First-principles data

Within TM, MoSi2-type Au2Al is found to have a mean atomic volume of 16.1 Å^3/atom.
Within SevenNet-0 (machine-learned potential), NiGe2 in Pnnm is found to have a mean atomic volume of 16.0 Å^3/atom.
Within rev-vdW-DF2, WMoAsPBr2 in P3m1 (2 + 2 superlattice) is found to have a mean atomic volume of 19.8 Å^3/atom.
Within r²SCAN, Ta2NiRh in P2/m (4 + 4 superlattice) is found to have a mean atomic volume of 14.9 Å^3/atom.
CaMgCu2 in P4/mmm was studied in r²SCAN, where its mean atomic volume equals 18.6 Å^3/atom.
Within r²SCAN, Cs2AuCuSe2 in C2/m is found to have a mean atomic volume of 38.4 Å^3/atom.
Hf4InGaC2 in P-3m1 (3 + 3 superlattice) was studied in PET-MAD-S 1.6 (machine-learned potential), where its mean atomic volume equals 16.8 Å^3/atom.
SrTiO3 in Amm2 was studied in PBEsol, where its mean atomic volume equals 11.8 Å^3/atom. Experimentally, SrTiO3 (Pm-3m) has a volume of 11.91 Å³/atom (diffraction).
CrWMn2O8 in C2/m ((2+2) SL) was studied in MACE-MPA-0 (machine-learned potential), where its mean atomic volume equals 14.6 Å^3/atom.
Hf2Fe2Ir2AlGa in P-4m2 ((1+1) SL) was studied in PBEsol, where its mean atomic volume equals 14.3 Å^3/atom.
Within PBEsol, ScGa2 in P6/mmm is found to have a mean atomic volume of 17.1 Å^3/atom. As measured, ScGa2 (Imma) has a volume of 18.06 Å³/atom (diffraction).
Within PET-OMAD-S+D3(BJ) (machine-learned potential), MgSnN2 in Cm is found to have a mean atomic volume of 13.7 Å^3/atom.
Within r²SCAN, NiIrGe2 in P21/c ((2+2) SL) is found to have a mean atomic volume of 14.5 Å^3/atom.
Mg2Ag2AsP in P4mm ((1+1) SL) was studied in r²SCAN, where its mean atomic volume equals 18.3 Å^3/atom.
Within r²SCAN, Ti2Pd3Pt3 in R-3m (2 + 2 superlattice) is found to have a mean atomic volume of 15.0 Å^3/atom.
Within PET-OMat-S (machine-learned potential), Ti2SeS in P-6m2 (2 + 2 superlattice) is found to have a mean atomic volume of 16.1 Å^3/atom.
InGaAs2 in P3m1 ((3+3) SL) was studied in HSE06, where its mean atomic volume equals 25.6 Å^3/atom.
Cu4SnGeS6 in P1 ((1+1) SL) was studied in PBEsol, where its mean atomic volume equals 18.7 Å^3/atom.
Ga2Al2N3P in R3m was studied in r²SCAN, where its mean atomic volume equals 12.8 Å^3/atom.
CoNiIr4Si4 in P-3m1 ((1+1) SL) was studied in MACE-MPA-0 (machine-learned potential), where its mean atomic volume equals 13.6 Å^3/atom.
Within MACE-MPA-0 (machine-learned potential), BaFeCoP2 in I-4m2 is found to have a mean atomic volume of 18.1 Å^3/atom.
Within r²SCAN, TiVN2 in R-3m ((4+4) SL) is found to have a mean atomic volume of 9.1 Å^3/atom.
Within PBEsol+D3, AgCuAuInBi2 in Pmm2 ((1+1) SL) is found to have a mean atomic volume of 22.5 Å^3/atom.
Within MACE-MPA-0 (machine-learned potential), MoCoNi3 in Cm is found to have a mean atomic volume of 11.7 Å^3/atom.
Within PET-OMat-S (machine-learned potential), V2Ru4ZnSi in P4/mmm ((1+1) SL) is found to have a mean atomic volume of 13.3 Å^3/atom.
AgInSeS in R3m ((1+1) SL) was studied in r²SCAN, where its mean atomic volume equals 21.3 Å^3/atom.
Within SevenNet-l3i5 (machine-learned potential), Sr4AgAuO4F2 in C2/m is found to have a mean atomic volume of 19.8 Å^3/atom.
Within r2SCAN+D4, Al2PBi in R-3m is found to have a mean atomic volume of 20.5 Å^3/atom.
Within HISS, BaPtSnGe2 in I4mm is found to have a mean atomic volume of 23.0 Å^3/atom.
BiSbNb2O8 in Cm ((2+2) SL) was studied in PBEsol, where its mean atomic volume equals 13.7 Å^3/atom.
AgCuAlGaSe2Te2 in C2 ((1+1) SL) was studied in r²SCAN, where its mean atomic volume equals 26.0 Å^3/atom.
Within PBEsol, HgCdSTe in R3m is found to have a mean atomic volume of 29.6 Å^3/atom.